First-principles data

[PBEsol+DMFT] ordered Hf₁.₅Zr₃Ti₁.₅FeSe₂ [P31m], at 6 GPa: largest local d moment surviving at long times in the paramagnet = 0.228 Bohr magnetons, largest instantaneous d-shell magnetic moment = 1.759 Bohr magnetons, quasiparticle mass renormalization = 1.149
[r²SCAN0] ordered GeSe₀.₅Te₀.₅ [Cm]: theoretical min. direct gap = 1.646 eV
[PET-OMat-S (machine-learned potential)] TlGeP [P3m1]: mean atomic volume = 27 Å3/atom
[PBEsol0] PbCd₂Te₃ [P3m1]: theoretical min. direct gap = 2.293 eV
[LDA (VWN)] NiCo₅Ge₃ [P6₃/mcm], at 6 GPa (remark: doubtful: the smearing may have much effect on the result): net magnetization = 0.0 μB per atom
[LDA] Cu₃IrZn₈ [Pm3̄m]: DOS within ~0.4 eV of EF = 0.369 states/eV per atom
[HSE06] NbRu₄Al₃ [Cmmm]: DOS within ~0.2 eV of EF = 0.243 states/eV per atom
[rVV10] Ca2ZnSb2 [C2/m]: DOS within ~0.2 eV of EF = 0.160 states/eV per atom
[r²SCAN+rVV10] NiTi2Te4 [C2/m]: DOS within ~0.2 eV of EF = 0.512 states/eV per atom
[r2SCAN] La2Hf2SiO9 [C2/m]: electron effective mass = 1.20 m_0
[HSE06] tetragonal BaMoO₄, +1.5% biaxial strain in the (001) plane: unit-cell edge length a = 5.707 angstrom, lattice constant c = 12.59 angstrom, ρ = 4.814 g/cm^3, mean nearest-neighbor separation = 1.928 angstrom, min. O–1NN distance = 1.763 angstrom, longest O bond length in the first coordination shell = 1.763 angstrom; vs observed: unstrained BaMoO4 (scheelite, I41/a): density = 4.975 g/cm³; unstrained BaMoO4 (tetragonal, I41/a): a = 5.58, c = 12.82 Å
[MGGAC] ordered Y₂Si₀.₅Ge₀.₅Te [Cmmm]: DOS within ~0.2 eV of EF = 0.203 states/eV per atom
[HSE06] Fe3Co4Si [I4/mmm]: theoretical band gap = 0.0 eV
[r²SCAN+D3(BJ)] Ag₂CaSnO₄ [P2/m] (remark: doubtful: the gap is so narrow that the bands may be crossed or inverted): theoretical band gap = 0.0 eV
[r2SCAN] La₂YSbP [Pmc2₁]: E_f = -1.3 eV/atom
[r2SCAN] KNa₂P [R3m]: E_f = -0.4 eV/atom
[TM] Ti2V2CN3 [Cmmm], +1.2% uniaxial strain along [001]: DOS within ~0.2 eV of EF = 0.503 states/eV per atom
[PBEsol] RbIF₆ [R3̄m]: C33 = 25.58 GPa, C44 = 4.47 GPa, optical transition energy (median) = 7.766 eV, VRH Poisson's ratio = 0.305, isotropic aggregate VP = 2.506 km s⁻¹, transverse acoustic velocity vT in polycrystalline form = 1.327 km s⁻¹
[r²SCAN+SOC] NiAs-type CrS, on the lattice of TiS: theoretical band gap = 0.0 eV
[PBEsol] Sr₈AuN₄ [R3̄m]: mean atomic volume = 28 Å3/atom
[DD-RSH-CAM] Mg2TaN3 [C2/c], +0.75% uniaxial strain along [010]: theoretical min. direct gap = 3.889 eV
[r²SCAN+D3(BJ)] C₂H₆N₁₀O₂ [P1̄], -2% biaxial strain in the (001) plane (remark: doubtful): directionally averaged hole effective mass (harmonic mean) = 3.868 m_0
[r2SCAN] Zr₃As₄ [I4̄3d], -2.4% uniaxial strain along [001], other dimensions held: DOS within ~0.4 eV of EF = 0.211 states/eV per atom, strain energy = 8.115 meV/atom, uniaxial stress (+ tensile, − compressive) = -5.674 GPa
[HLE17] NbV₅ [P3̄m1], +2% uniaxial strain along [0001], other dimensions held: DOS within ~0.2 eV of EF = 2.013 states/eV per atom
[optB86b-vdW+U] SrMnAlIn₂ [P4/mmm] (remark: not the ground state; doubtful): DOS within ~0.2 eV of EF = 0.355 states/eV per atom
[PBEsol] Mn₅Ni [P4/mmm] (remark: doubtful): mean atomic volume = 10 Å3/atom
[PBEsol] Ti₅TaSb₂ [P4̄m2], +2% uniaxial strain along [001]: strain energy = 3.770 meV/atom, uniaxial stress (+ tensile, − compressive) = 3.573 GPa
[optB88-vdW] ordered CuSbSe₀.₇₅S₀.₂₅Te [Pm], -2% biaxial strain in the (001) plane: theoretical band gap = 0.5 eV
[AK13] C14H24Si2 [C2/m] (remark: doubtful): electron effective mass = 5.68 m_0
[LDA] Co [Fm3̄m]: compression modulus = 260 GPa; vs observed: bulk modulus = 182 GPa (300 K)
[r2SCAN] Cu₃Ag₃In₂ [R3̄m], +3% biaxial strain in the (10-10) plane, other dimensions held: mean nearest-neighbor separation = 2.878 angstrom, min. Cu–1NN distance = 2.878 angstrom, longest Cu bond length in the first coordination shell = 2.950 angstrom
[PBEsol] Ga₂SiSe [I4̄2d]: extinction coefficient at 193 nm = 2.454